Simulation summary

PET-OMat-S (machine-learned potential) run on CsMg4SbAs2 (P4/mmm), +1% biaxial strain in the (100) plane finished: V/N = 30.1 Å3/atom
DFT-PBEsol run on PbZrO3 (Pbam), +1% biaxial strain in the (001) plane finished: V/N = 14.3 Å3/atom [observed: unstrained PbZrO3 (Pbam): volume = 14.27 Å³/atom (100 K, diffraction)]
DFT-r2SCAN run on YAP (yttrium orthoaluminate), biaxial ε_∥ = -0.5%, (001) plane finished: V/N = 10.1 Å3/atom [observed: unstrained YAlO3 (P63/mmc): volume = 12.34 Å³/atom (diffraction)]
DFT-PBEsol run on Ni2CoSe4 (#12), biaxial ε_∥ = -0.5%, (010) plane finished: V/N = 15.6 Å3/atom
DFT-r2SCAN run on CoRuSc4 (#97), P = 4 GPa finished: V/N = 18.4 Å3/atom
HISS run on HfZr2Ru4Ge4 (Immm) finished: V/N = 16.1 Å3/atom
DFT-PBEsol run on Cs3KAg2As2 (Pm) finished: V/N = 33.8 Å3/atom
PET-MAD-S 1.6 (machine-learned potential) run on Sc2Ba2O5 (#123), P = 20 GPa finished: V/N = 13.7 Å3/atom
DFT-HSE06 run on CdZnCaSeO6 (#146) (remark: doubtful: the cells may differ in a second way, such as a distortion that only some of them made, so their differences needn't come from the stated change) finished: V/N = 11.6 Å3/atom
TM run on In4Ag3 (#12) finished: V/N = 22.6 Å3/atom
r2SCAN+rVV10 run on GeTi4S7Se3 (P3m1) finished: V/N = 20.3 Å3/atom
GFN1-xTB (tight binding) run on SnGe5 (#8), P = 1 GPa finished: V/N = 25.1 Å3/atom
vdW-DF-C09 run on Ni3Ir (#12) finished: V/N = 11.4 Å3/atom
TM run on SiP (Pnnm), at 8 GPa finished: V/N = 15.7 Å3/atom [observed: SiP (Cmc21) at ambient pressure: volume = 20.64 Å³/atom (293 K, diffraction)]
rVV10 run on ReMoS2Te2 (#8) finished: V/N = 22.4 Å3/atom
DFT-PBEsol run on Mn4Pt7 (#2) (remark: not the ground state) finished: V/N = 14.5 Å3/atom
r2SCAN+D4 run on montroydite (mercuric oxide) (#62) finished: V/N = 16.3 Å3/atom [observed: volume = 16.07 Å³/atom (diffraction)]
PET-OMat-S (machine-learned potential) run on MnSc3Mg2S8 (#166), P = 1 GPa finished: V/N = 21.0 Å3/atom
MACE-MPA-0 (machine-learned potential) run on Co3Ge2S2 (#166) finished: V/N = 14.1 Å3/atom
MACE-MPA-0 (machine-learned potential) run on FeCo2Ge4 (C2/m), +0.8% biaxial strain in the (001) plane finished: V/N = 15.0 Å3/atom
vdW-DF2 run on Hf5Bi2N3 (R-3m) finished: V/N = 17.8 Å3/atom
DFT-r2SCAN run on Zn4Cd2MgTe7 (#160), biaxial ε_∥ = +0.75%, (0001) plane finished: V/N = 31.5 Å3/atom
DFT-PBEsol run on silver gallium selenide (#166) finished: V/N = 23.4 Å3/atom [observed: AgGaSe2 (I-42d): volume = 24.26 Å³/atom (diffraction)]
DFT-PBEsol run on Cd2ZnTe3 (P3m1) finished: V/N = 32.1 Å3/atom
SevenNet-l3i5 (machine-learned potential) run on Pd9VTa2 (#123) finished: V/N = 15.3 Å3/atom
DFT-r2SCAN run on GaB4As3PSb (#1) finished: V/N = 15.6 Å3/atom
DFT-PBEsol run on TiZrMg4O8 (#2) finished: V/N = 12.2 Å3/atom
DFT-r2SCAN run on Ru7W6 (#166) finished: V/N = 14.9 Å3/atom
SevenNet-l3i5 (machine-learned potential) run on AuAg3Se2 (#155) finished: V/N = 23.1 Å3/atom [observed: AuAg3Se2 (I4132): volume = 20.52 Å³/atom (diffraction)]
MACE-MPA-0 (machine-learned potential) run on CuNi2In2 (P-3m1) finished: V/N = 16.4 Å3/atom
DFT (LDA) run on SnZnY2N4 (#6) finished: V/N = 15.2 Å3/atom
MACE-MPA-0 (machine-learned potential) run on Cd6OTe5 (#156) finished: V/N = 33.6 Å3/atom